crystal	space group	system	measured	functional	remark	magnetic moment per atom [μB per atom]
KMnP	P4/nmm	+3% biaxial strain in the (001) plane, other dimensions held	-	DFT (PBE)	not the ground state	0.53
CuInSn₂O₆	Pmm2	+1.2% uniaxial strain along [001]	-	HSE03	-	0.01
Pb₂TiRuO₆	Fm3̄m	-	-	DFT (LDA)	-	0.00
NiPS3	C2/m	-0.75% biaxial strain in the (001) plane	-	rVV10	-	0.00
CaVOF4	Fdd2	-	-	PBE+U	-	0.14
Co₂Ni₂Al₃	R3̄m	+2.4% biaxial strain in the (0001) plane, other dimensions held	-	PW91	-	0.37
FePd₆Au	P4/mmm	+0.5% biaxial strain in the (110) plane	-	DFT (PBE)	-	0.61
NaTiNb2O6	P4/mmm	-	-	DFT (PBEsol)	-	0.21
CoRhAl	P3m1	-	-	WC	-	0.34
EuMg₂Bi₂	P3̄m1	+1.6% biaxial strain in the (0001) plane	unstrained EuMg2Bi2 (trigonal CaAl2Si2-type, P-3m1): saturation moment per atom = 1.36 μB (single crystal, 2 K, SQUID magnetometry)	DFT (LDA)	-	1.40
CoPtCu	P3m1	-	-	DFT (r2SCAN)	-	0.74
MnFeNi₆	P4/mmm	+2.4% biaxial strain in the (001) plane, other dimensions held	-	DFT (PBE)	-	1.26
Mo₃Fe₃AlGe	Pm	-	-	DFT (PBE)	-	0.76
CrFe4B2Si	I4/mcm	at 10 GPa	-	DFT (PBEsol)	-	0.59
FeScO₃	R32	at 4 GPa	-	r²SCAN+rVV10	-	0.00
Co₂Ni₉ZnO₁₆	P4̄m2	-	-	DFT (r2SCAN)	-	0.00
Fe6PdNi	P4/mmm	-	-	optB88-vdW	-	2.08
Ni₃TeO₆ (nickel orthotellurate)	R3	+2% biaxial strain in the (0001) plane	-	DFT (PBEsol)	-	0.20
LiGdSe₂	R3̄m	-	-	hybrid DFT (HSE06)	-	1.75
Sr2NiWO6	I4/m	-	-	PBE0	not the ground state	0.20
Ba2CaOsO6	Fm-3m	+2.25% biaxial strain in the (111) plane, other dimensions held	-	DFT (PBEsol)	-	0.19
PbCr₃O₄F₆	Fm3̄m	-	-	DFT (r2SCAN)	-	0.43
CuPbF6	P-1	+2.25% shear strain between [001] and [100]	-	HSEsol	-	0.12
HgFeAl₄Se₈	F4̄3m	+2.25% biaxial strain in the (001) plane, other dimensions held	-	DFT (PBEsol)	-	0.29